Simulation summary

## YInAlGaO6 (R3)
r²SCAN results
bulk modulus: 171 GPa

## Al5GaTe2Se4, sheet
DFT-LDA results
remark: doubtful
mean electron effective mass: 0.47 electron masses

## Hf2CN (R-3m), Zr substituting for Hf (next to 6 C), under -0.5% of biaxial strain in the (0001) plane ({111} on the underlying cubic axes), 25% Zr
GGA-PBEsol results
lattice constant a: 3.206 Å
lattice constant c: 31.80 Å
mean distance from the doped site to its 6 nearest neighbours: 2.319 Å
change in volume per atom: 0.653 %

## PtTe (R-3m), Pd_{Pt} defect, 1-in-14 replacement
DFT-LDA results
density of states within about 0.4 eV of the Fermi level: 0.461 states/eV per atom

## BaSrHf2O6 (P4/mmm)
SevenNet-0 (machine-learned potential) results
volume: 14.5 Å³ per atom

## BiCu (P63/mmc), neutral Cu_{Bi} defect, supercell size: 32 atoms, chemical potential limit: Bi-rich
PBE+D4 results
remark: doubtful: it includes the strain energy of another functional's geometry
formation energy: 0.88 eV

## TiSn3S4Te3Se (Cm)
GGA-PBEsol results
volume: 26.2 Å³ per atom

## (11-20) Pb2SeTe surface (R-3m), slab thickness = 4.5 Å
DFT-LDA results
electron affinity: 3.63 eV

## Al3InP4 (P-43m)
PET-OMat-S (machine-learned potential) results
formation energy: -0.52 eV per atom

## Ga3AsSb2 (P3m1), neutral V_{Ga} defect (next to 4 Sb), 24-atom cell, μi = μi(pure element)
GGA-PBEsol results
formation energy: 1.95 eV

## (110) rock-salt SnSe surface (Fm-3m), slab thickness = 14.7 Å
HSE03 results
calculated band gap: 0.00 eV
lab value: bulk SnSe (orthorhombic distorted rocksalt): band gap = 0.9 eV

## SnCuS2 (P4mm), 2D form, number of layers: 1
DFT-LDA results
remark: doubtful: it includes the strain energy of another functional's geometry
formation energy: -0.11 eV per atom

## Ni2GaBi (Pmn21), (100) surface, 8.1 Å film
DFT-LDA results
remark: doubtful: it includes the strain energy of another functional's geometry
surface energy: 1.30 J/m²

## SrCu2Sb2 (P4/nmm), (100) surface, 4.5 Å film
GGA-PBE results
density of states within about 0.2 eV of the Fermi level: 0.396 states/eV per atom

## K2MgH2F2 (I4/mmm)
PBE+D3(BJ) results
mean electron effective mass: 0.67 electron masses

## (0001) CoCu2 surface (P-3m1), slab thickness = 19.0 Å
WC results
net magnetic moment: 0.53 μB per atom

## Cd5SSe2Te2 (Cm)
Stillinger-Weber (force field) results
elastic Debye temperature: 230.7 K

## Ga4Al2P3Sb3 (Cm)
DFT-LDA results
volume: 23.6 Å³ per atom

## (110) AlSb surface (F-43m), slab thickness = 10.9 Å
HSE results
electron affinity: 4.13 eV
lab value: electron affinity = 3.6 eV ((110) face, photoelectric threshold minus the band gap)

## SrSi2 (R-3m), (11-20) surface, 3.9 Å film
GGA-PBEsol results
surface energy: 0.82 J/m²

## Bi2Sb4Se3Te6 (C2/m), 2D form, N = 2 layers
PBE+D3(BJ) results
hole mass (harmonic mean over directions): 0.244 m_e

## GaSe (P63/mmc), (10-10) surface, 9.8 Å film
GGA-PBE results
work function: 4.79 eV
lab value: GaSe (P-6m2): work function = 5.2 eV (ultraviolet photoemission in ultrahigh vacuum)

## ZrMoS4 (Cm)
r2SCAN+D3(BJ) results
remark: doubtful
density of states within about 0.4 eV of the Fermi level: 0.164 states/eV per atom

## (010) baddeleyite-type HfO2 surface, slab thickness = 5.2 Å
HSE06@PBE results
calculated band gap: 3.46 eV
lab value: bulk HfO2 (monoclinic, P21/c): band gap = 5.7 eV

## (001) PtCu4 surface (Immm), slab thickness = 19.7 Å
GGA-PBE results
density of states within about 0.2 eV of the Fermi level: 0.394 states/eV per atom

## Mo2S3Se (C2/m)
PBE+D3(BJ) results
formation energy: -0.93 eV per atom

## LaOI (P4/nmm), 2D form, N = 2 layers
HSE06@PBE results
calculated band gap: 5.27 eV
lab value: bulk LaOI (P4/nmm): band gap = 4.82 eV (powder, diffuse reflectance)

## (001) CrSi surface (P213), slab thickness = 6.8 Å
r²SCAN results
remark: doubtful: it includes the strain energy of another functional's geometry
surface energy: 2.22 J/m²

## Co2NiSi6 (P-3m1), As_{Si} defect (next to 1 Co and 3 Ni), As doping level: 4.17%
GGA-PBEsol results
density of states within about 0.4 eV of the Fermi level: 0.245 states/eV per atom

## NbSiC2 (P-4m2), N_{C} defect, 1-in-16 replacement
GGA-PBEsol results
density of states within about 0.4 eV of the Fermi level: 0.501 states/eV per atom

## TlF-I (P4/nmm)
HSE06@PBE results
calculated band gap: 3.76 eV

## SrS, film, in (001) orientation,, thickness of about 12 Å, with substitution of the outermost Sr by Ba
GGA-PBE results
electron affinity: 1.57 eV